Computed values

CsMnO2 [P41212]
functional: r2SCAN+U
volume: 19.2 Å³ per atom

KTlAl2O4 [P2221]
functional: r2SCAN
volume: 14.8 Å³ per atom

OsZrSi [P$\bar{6}$2m]
functional: PBE
volume: 16.1 Å³ per atom

ZrPCl [P6$_3$mc]
functional: PBE
volume: 28.1 Å³ per atom

SrS [Pm$\bar{3}$m]
functional: r2SCAN+rVV10
volume: 24.0 Å³ per atom
experimental value: SrS (Fm-3m): volume = 27.27 Å³/atom (diffraction)

Mg3TeSeS [Cc]
functional: r2SCAN+rVV10
volume: 26.9 Å³ per atom

FeBaO$_3$ [C2/m]
functional: r2SCAN+U
volume: 13.5 Å³ per atom
experimental value: FeBaO3 (R3m): volume = 13.08 Å³/atom (293 K, diffraction)

VCoKO$_4$ [Cc]
functional: r2SCAN+U
volume: 16.3 Å³ per atom

EuPt2Al2 [P4/nmm]
functional: r2SCAN
volume: 19.1 Å³ per atom

CoF$_3$ [R$\bar{3}$c]
functional: r2SCAN
volume: 12.0 Å³ per atom
experimental value: volume = 12.09 Å³/atom (diffraction)

CuCs$_4$O$_4$ [P$\bar{1}$]
functional: r2SCAN
volume: 24.6 Å³ per atom

FeGaAs2 [I-42d]
functional: r2SCAN
volume: 22.1 Å³ per atom

MoGa$_3$O$_6$ [R$\bar{3}$]
functional: r2SCAN
volume: 10.1 Å³ per atom

Os$_4$EuB$_4$ [P4$_2$/nmc]
functional: r2SCAN
volume: 12.0 Å³ per atom

Cs3AgCoO4 [Immm]
functional: r2SCAN
volume: 26.4 Å³ per atom

Ca2FeO4 [P21/c]
functional: r2SCAN+U
volume: 12.1 Å³ per atom